Calculated properties

PBE gives GaAl₂P₃ (space group Imm2) (remark: doubtful: it includes the strain energy of another functional's geometry) a formation energy per atom of -0.55 eV per atom.
SCAN predicts that tungsten trioxide (WO₃) (space group P4̄2₁m) (remark: doubtful: it includes the strain energy of another functional's geometry) has a formation energy per atom of -2.28 eV per atom. When WO3 (P21/c) is measured, the formation enthalpy is -842.9 kJ/mol.
PBEsol gives LiNbSe₃ (space group C2/m) a formation energy per atom of -0.78 eV per atom.
PBE gives Li₄MoRu₃P₄ (space group Amm2) a formation energy per atom of -0.61 eV per atom.
MACE-MPA-0 (machine-learned potential) predicts that W₄CoP (space group P4/mcc) has a formation energy per atom of -0.08 eV per atom.
PET-OMat-S (machine-learned potential) gives Na6MnCl8 (space group Fm-3m) a formation energy per atom of -1.83 eV per atom.
PBE+U gives Ba₂ErNi₄O₈ (space group Cmmm) a formation energy per atom of -2.08 eV per atom.
PET-OMAD-S (machine-learned potential) gives Hf2Si6C5Ge3 (space group P3m1) (remark: doubtful: it includes the strain energy of another functional's geometry) a formation energy per atom of 0.05 eV per atom.
PBEsol predicts that CaGe₂SiS₅ (space group Cm) (remark: doubtful: it includes the strain energy of another functional's geometry) has a formation energy per atom of -0.68 eV per atom.
PBE gives V2Cr3CP3 (space group P63/mcm) a formation energy per atom of -0.43 eV per atom.
BLYP gives ordered LiTa₀.₅Nb₀.₅O₃ (space group Pmm2) (remark: doubtful: it includes the strain energy of another functional's geometry) a formation energy per atom of -2.78 eV per atom.
AM05 gives NiMnSb (space group I4̄m2) (remark: not the ground state; doubtful: it includes the strain energy of another functional's geometry) a formation energy per atom of 0.04 eV per atom.
PBE+D3(BJ) predicts that GaAl2BN4 (space group P-6m2) has a formation energy per atom of -0.37 eV per atom.
AM05 gives CaAl₂TiO₆ (space group P4/mmm) (remark: doubtful: it includes the strain energy of another functional's geometry) a formation energy per atom of -2.78 eV per atom.
PET-OMat-S (machine-learned potential) predicts that ordered Ge₀.₅Si₀.₅S₂ (space group I4̄) has a formation energy per atom of -0.49 eV per atom.
PET-OMAD-S (machine-learned potential) gives CaLa₂Sc (space group P3̄m1) a formation energy per atom of 0.10 eV per atom.
PBE gives NbW₂Al (space group Fm3̄m) a formation energy per atom of 0.14 eV per atom.
r2SCAN+SOC predicts that a nanosheet of Nb₂W₂MoS₁₀ (remark: doubtful: it includes the strain energy of another functional's geometry) has a formation energy per atom of -1.03 eV per atom.
rev-vdW-DF2 gives NbSeTe (space group P6̄m2) a formation energy per atom of -0.63 eV per atom.
rev-vdW-DF2 gives 1T-palladium diselenide (space group P3̄m1) a formation energy per atom of -0.30 eV per atom.
WC predicts that Co2GeSi (space group P21/c) has a formation energy per atom of -0.40 eV per atom.
PBE+D3 predicts that In₄N₃As (space group P3m1) (remark: doubtful: it includes the strain energy of another functional's geometry) has a formation energy per atom of 0.11 eV per atom.
LDA gives ordered Sn₀.₁₂₅Ge₀.₁₂₅Si₀.₇₅ (space group R3m) a formation energy per atom of 0.07 eV per atom.
PBEsol predicts that C15 LaPt₂ (space group Fd3̄m) has a formation energy per atom of -1.06 eV per atom.
LDA predicts that CuAu-ordered Ga₀.₅Al₀.₅N (space group P4̄m2) has a formation energy per atom of -1.29 eV per atom.
LDA predicts that Nb₂Si₂CGe₃ (space group Cmm2) has a formation energy per atom of 0.23 eV per atom.
MACE-MPA-0 (machine-learned potential) predicts that Mn₂SbBr (space group R3m) (remark: doubtful: it includes the strain energy of another functional's geometry) has a formation energy per atom of 0.10 eV per atom.
LDA predicts that cobalt tetraphosphide (CoP₄) (space group Immm) (remark: doubtful: it includes the strain energy of another functional's geometry) has a formation energy per atom of -0.04 eV per atom.
PBEsol gives HfTaNbC3 (space group P-3m1) (P-3m1 order with 33% unlike pairs) (remark: doubtful: it includes the strain energy of another functional's geometry) a formation energy per atom of -0.79 eV per atom.
PBE gives Co₃NiCu₃Zn (space group P6̄m2) (remark: doubtful: it includes the strain energy of another functional's geometry) a formation energy per atom of 0.09 eV per atom.
PBEsol gives ordered Sn₀.₅Ge₀.₅ (space group P6₃/mmc) (remark: doubtful: it relaxed to a cell whose proportions differ from the given one's by over 8%) a formation energy per atom of 0.14 eV per atom.
PBE gives a nanosheet of molybdenum diselenide (MoSe₂) a formation energy per atom of -0.58 eV per atom.